Calculated properties

Task: estimate the DFT (r2SCAN) result for monoclinic S5Se3Sn2Ti2 (Pm) (remark: doubtful: it includes the strain energy of another functional's geometry).
Answer: heat of formation -0.88 eV per atom

Q: What does DFT (r2SCAN) give for tetragonal C2NbW (P4/mmm)?
A: The elastic constant C13 is 163.9 GPa, the elastic constant C33 is 734.4 GPa, the elastic constant C44 is 167.2 GPa, the VRH Poisson's ratio is 0.261, the aggregate compressional wave velocity VP is 7.324 km/s and the shear sound speed (polycrystalline) is 4.163 km/s.

Q: What does DFT-PBE give for a sheet of BiScSeTe2 (remark: doubtful: the k-points may have missed a band edge, or a crossing of bands)?
A: The calculated energy band gap is 0.71 eV.

Task: estimate the DFT-PBEsol result for sodalite-type MgO.
Answer: minimum optical phonon frequency ω_min at the Γ point (imaginary modes negative) 186.9 1/cm, ⟨ε∞⟩ 2.622, long-wavelength index of refraction (isotropic average) 1.619 and Δn (ne − no) 0.000
Experiment gives MgO (Fm-3m) an electronic permittivity of 3.01. Experiment gives MgO (fcc, Fm-3m) a refractive index of 1.736 (at 589 nm).

Task: estimate the DFT (LDA) result for tetragonal Hf4N5Zr (I4/mmm) (+2% biaxial strain in the (001) plane).
Answer: near-Fermi-level density of states (DOS, window half-width ≈ 0.2 eV) 0.311 states/eV per atom, energy relative to the unstrained structure 18.03 meV atom⁻¹ and mean in-plane stress (negative in compression) 12.85 GPa

Q: What does DFT-PBE give for trigonal As2GaIn (P3m1) (at 6 GPa)?
A: The mean atomic volume is 24.3 Å³ per atom.

Task: estimate the vdW-DF-C09 result for orthorhombic MoO6W (Amm2) (+3.38% shear strain between [010] and [001]) (remark: doubtful).
Answer: hole effective mass (harmonic mean over directions) 1.570 m₀

Q: What does MACE-MPA-0 (machine-learned potential) give for hexagonal Ga2V (P6422) (remark: doubtful: the cell is unstable against strain in DFT)?
A: The B0 is 123 GPa.

Task: estimate the DFT-PBEsol result for orthorhombic Al5Ti2W (Pmm2) (+2% biaxial strain in the (001) plane).
Answer: calculated energy band gap 0.00 eV

Task: estimate the PET-MAD-S 1.6 (machine-learned potential) result for In5TlBi6 (P-4m2).
Answer: minimum optical phonon frequency ω_min at the Γ point (imaginary modes negative) 22.49 1/cm

Task: estimate the CHGNet 0.3.0 (machine-learned potential) result for Li2VNbO6 (R3).
Answer: elastic constant C44 37.92 GPa, VRH Poisson's ratio 0.263, aggregate compressional wave velocity VP 5.846 km/s, shear sound speed (polycrystalline) 3.313 km/s and Debye temperature (elastic) 501.6 K

Q: What does DFT (LDA) give for wurtzite ZnTe (P63mc)?
A: The B0 is 56 GPa.
In the lab, ZnTe (F-43m) shows a bulk modulus of 50.9 GPa.

Q: What does r2SCAN+D3(BJ) give for cubic Mg2Pb (Fm-3m)?
A: The mean atomic volume is 26.3 Å³ per atom.
Experiment gives Mg2Pb (Fm-3m) a volume of 26.38 Å³/atom (293 K, diffraction).

Task: estimate the DFT (r2SCAN) result for monoclinic Nb2O10PTa (Pm) (remark: doubtful).
Answer: conduction-band effective mass 1.86 m₀

Task: estimate the Tersoff (force field) result for GeSi2 (P-3m1) (-3.6% biaxial strain in the (0001) plane).
Answer: mean atomic volume 19.8 Å³ per atom

Q: What does PBE+D3(BJ) give for trigonal As2Cl2NbSb (P3m1)?
A: The mean atomic volume is 22.5 Å³ per atom.

Task: estimate the PET-OMAD-S+D3(BJ) (machine-learned potential) result for monoclinic PtS2Se2Sn (Pm) (+1.5% biaxial strain in the (001) plane) (remark: doubtful: it relaxed to a cell whose proportions differ from the given one's by over 8%).
Answer: energy relative to the unstrained structure 4.017 meV atom⁻¹ and mean in-plane stress (negative in compression) 2.141 GPa

Q: What does DFT-PBE give for Ta3Mo3C4 (P3m1) (+0.8% biaxial strain in the (0001) plane)?
A: The unit cell dimension a is 3.142 angstrom, the c is 29.22 angstrom, the density ρ is 11.68 g/cc, the average nearest-neighbor distance ⟨dNN⟩ is 2.168 angstrom, the shortest C nearest-neighbour distance is 2.071 angstrom and the maximum first-shell C–neighbour separation r_max is 2.259 angstrom.

Task: estimate the DFT (r2SCAN) result for IrTe2 (C2/m) (+1% biaxial strain in the (001) plane).
Answer: mean atomic volume 24.5 Å³ per atom
Experimentally, unstrained IrTe2 (C2) has a volume of 23.77 Å³/atom (100 K, diffraction).

Q: What does DFT-PBE give for monoclinic Cl3I2Na5 (C2/m) (+1% biaxial strain in the (001) plane, other dimensions held)?
A: The calculated Eg (direct) is 3.503 eV.

Task: estimate the DFT-PBEsol result for tetragonal O6PbSrTi2 (I4mm) (-1.5% uniaxial strain along [001]).
Answer: unit cell dimension a 5.522 angstrom, c 7.865 angstrom, density ρ 6.737 g/cc, average nearest-neighbor distance ⟨dNN⟩ 2.043 angstrom, shortest Ti nearest-neighbour distance 1.835 angstrom and mean ε_trans 0.336 %

Task: estimate the PET-OMat-S (machine-learned potential) result for CaPbPt3O8 (R3m) (+3% uniaxial strain along [11-20]).
Answer: energy relative to the unstrained structure 5.525 meV atom⁻¹ and uniaxial stress (+ tensile, − compressive) 4.098 GPa

Task: estimate the DFT-PBE result for tetragonal Ba3O9Sn2Zr (P4/mmm).
Answer: hole effective mass (harmonic mean over directions) 1.303 m₀

Task: estimate the GW (G0W0 from PBEsol) result for Cu2WS2Se2 (Fmm2) (at 2 GPa).
Answer: calculated Eg (direct) 1.957 eV

Q: What does RPBE give for monoclinic Ge2Ni3PtSi2 (Pm)?
A: The near-Fermi-level density of states (DOS, window half-width ≈ 0.2 eV) is 0.341 states/eV per atom.

Task: estimate the DFT-PBEsol result for rhombohedral HfO4Sn (R-3m) (at 7.5 GPa).
Answer: unit cell dimension a 3.488 angstrom, c 17.88 angstrom, density ρ 9.552 g/cc, average nearest-neighbor distance ⟨dNN⟩ 2.152 angstrom, shortest Sn nearest-neighbour distance 2.156 angstrom and maximum first-shell Sn–neighbour separation r_max 2.230 angstrom

Task: estimate the DFT (r2SCAN) result for cubic CaO6SrZr2 (Fm-3m).
Answer: mean atomic volume 14.1 Å³ per atom

Q: What does hybrid DFT (HSE06) give for monoclinic AsI4N2P (Cm)?
A: The calculated Eg (direct) is 2.091 eV.

Task: estimate the DFT-PBE result for hexagonal Cl3CsMg (P63/mmc) (+1% biaxial strain in the (0001) plane, other dimensions held).
Answer: average nearest-neighbor distance ⟨dNN⟩ 2.770 angstrom, shortest Cs nearest-neighbour distance 3.766 angstrom and maximum first-shell Cs–neighbour separation r_max 3.923 angstrom

Q: What does rVV10 give for trigonal S3SeSnTi (P3m1)?
A: The calculated energy band gap is 0.00 eV.

Q: What does DFT-PBE give for orthorhombic Ag4AlO6V (F222) (+1% uniaxial strain along [010])?
A: The unit cell dimension a is 7.841 angstrom, the b-axis length is 8.306 angstrom, the c is 18.43 angstrom, the density ρ is 6.698 g/cc, the average nearest-neighbor distance ⟨dNN⟩ is 1.987 angstrom and the shortest V nearest-neighbour distance is 1.843 angstrom.

Q: What does Tersoff (force field) give for rhombohedral GeSi (R-3m) (+2% uniaxial strain along [11-20])?
A: The mean atomic volume is 21.5 Å³ per atom.